According to HSE06, Sr3GeO (P63/mmc) has a computed energy band gap of 1.35 eV.
At the r2SCAN level, monoclinic Ti9C6Sb2 (C2/m, No. 12) shows a computed energy band gap of 0.00 eV.
At the HSE06 level, monoclinic SnZrO3 (P21/c, No. 14) shows a computed energy band gap of 3.01 eV.
At the r2SCAN level, cubic Pt7Co (Fm-3m, No. 225) shows a computed energy band gap of 0.00 eV.
At the r²SCAN+rVV10 level, Co2Th3N5 (Immm) shows a computed energy band gap of 0.00 eV.
At the DD-r²SCANH with spin-orbit coupling level, thenardite-type Cd2SiO4 shows a computed energy band gap of 4.49 eV.
At the an optimally tuned hybrid with spin-orbit coupling level, triclinic Lu7TlGe4O20 (P1, No. 1) shows a computed energy band gap of 4.69 eV.
According to GW (G₀W₀@r²SCAN), RaSn12Te13 (R-3) (start: r²SCAN) has a computed energy band gap of 0.69 eV.
According to HSE06+D3, rhombohedral Mo3Nb2S8Cl2 (R3m, No. 160) has a computed energy band gap of 0.71 eV.
At the TASK level, monoclinic Be2BPN4 (P21/c, No. 14) shows a computed energy band gap of 6.27 eV.
At the r2SCAN level, Ca6Mg21Si2 (R3m) shows a computed energy band gap of 0.00 eV.
At the HSE06 level, rhombohedral CrMgN2 (R-3m, No. 166) shows a computed energy band gap of 0.21 eV.
At the r2SCAN level, BiScO4 (P2/c) shows a computed energy band gap of 1.67 eV.
According to HSE06, orthorhombic RuBiS (Pbca, No. 61) has a computed energy band gap of 1.14 eV.
According to HSE06, tetragonal ordered Ba0.5Sr0.5H2 (P4/mmm, No. 123) has a computed energy band gap of 1.70 eV.
According to HSE06 with spin-orbit coupling, CaMgCdP2 (P3m1) has a computed energy band gap of 2.00 eV.
According to GW (G₀W₀@HSE06), monoclinic SnGa2ZnN4 (Pc, No. 7) (start: HSE06) has a computed energy band gap of 2.62 eV.
According to r²SCAN+rVV10, InI (Cmcm) has a computed energy band gap of 1.23 eV.
At the r²SCANh level, monoclinic AgBa24N8F23 (Cm, No. 8) shows a computed energy band gap of 1.88 eV.
According to r²SCAN+U, Ni8Cr2O11 (P-1) has a computed energy band gap of 3.06 eV.
At the r²SCAN+U+rVV10 level, K2WMo2O10 (P212121) shows a computed energy band gap of 3.51 eV.
At the r2SCAN level, ScTi2O (P4/nmm) shows a computed energy band gap of 0.00 eV.
According to GW (G₀W₀@r²SCAN), anatase TiO2 (I41/amd, No. 141) (start: r²SCAN) has a computed energy band gap of 3.73 eV. Experiment gives it a band gap of 3.2 eV (anatase, bulk).
According to HSE06, tetragonal Au2ZnSiTe4 (P-4, No. 81) has a computed energy band gap of 2.41 eV.
According to r²SCANh, monoclinic ReMo7Mg23CuN32 (Cm, No. 8) has a computed energy band gap of 2.59 eV.
At the HSE06 level, Ga3SbS6 (R3) shows a computed energy band gap of 2.43 eV.
At the HSE06 level, monoclinic CuNaRb4O3 (C2/m, No. 12) shows a computed energy band gap of 2.11 eV.
At the HSE06 level, rhombohedral Mg3N2 (R-3, No. 148) shows a computed energy band gap of 1.04 eV. Measurements on Mg3N2 (Ia-3) find a band gap of 2.8 eV.
According to HSE06, monoclinic KSr2Y2Ge2O12As (P21/m, No. 11) has a computed energy band gap of 4.76 eV.
According to HSE06, monoclinic AuSr2O3 (C2/m, No. 12) has a computed energy band gap of 1.85 eV.
At the HSE06 level, monoclinic AlPtF7 (P21/c, No. 14) shows a computed energy band gap of 2.95 eV.
According to HSEsol, BeSi4O9 (C2) has a computed energy band gap of 7.40 eV.